Computed values

Calculations on LiHf3S6 (P-3m1) with rev-vdW-DF2 yield an elongation of the equilibrium shape of 1, a flatness of the equilibrium shape of 4.3, a share of the equilibrium shape on its main form of face of 66 %, a mean surface energy of the equilibrium shape of 0.38 J/m², a formation energy of a 5 nm particle of -1.545 eV per atom and a sphericity of the equilibrium shape of 0.66.

Calculations on CaLa3O4Se3 (Amm2) with r2SCAN meta-GGA yield a volume of 20.9 Å³ per atom.

With r2SCAN+U, scaled to measurement, we obtain for trigonal SrGeTeO₆ (P312) (ion: Mn2+, site: Sr) an energy of Mn²⁺'s emission from r2SCAN+U of 2.63 eV.

Calculations on Mg2HfO4 (P4122) with HSE06 hybrid DFT yield a formation energy of -3.12 eV per atom.

Calculations on triclinic In₅SnSb₃Te (P1) with HSE06 hybrid DFT yield a computed least direct gap of 0.21 eV and a computed band gap with spin-orbit coupling of 0.00 eV.

With r2SCAN+rVV10, we obtain for orthorhombic InAsTe (Pnma) a bulk modulus of 23 GPa.

With r2SCAN+U, we obtain for the (210) facet of tetragonal MgGaVO₄ (P4₁22) a surface energy of 1.68 J/m².

With r2SCAN meta-GGA, we obtain for O in an interstitial position (Oᵢ) in hexagonal ZnMoN₂ (P6₃mc) a binding energy of one added O atom of -0.13 eV, a volume that one added O atom takes up of 8.3 Å³ and a change of the cell's net moment with one O atom added of 0.00 μB.

With r2SCAN meta-GGA, we obtain for the (221) facet of cubic TiTaTc₂ (Fm-3m) a work function of 4.04 eV.

With r2SCAN meta-GGA, we obtain for cubic MgPt₇ (Fm-3m) a formation energy of -0.35 eV per atom. Experimentally, it has a formation enthalpy of -211.2 kJ/mol (powder, 298 K, solution calorimetry in liquid tin).

With optB86b-vdW, we obtain for monoclinic Ba₄Cu (C2/m) a net magnetic moment of 0.00 μB per atom.

With r2SCAN meta-GGA, we obtain for the (021) surface of HfGe2 (Cmcm) (remark: on (021), O next to Hf, H to Ge) a barrier to splitting adsorbed H2O in r2SCAN of 0.40 eV and a transition-state energy for splitting H2O in r2SCAN of -0.251 eV.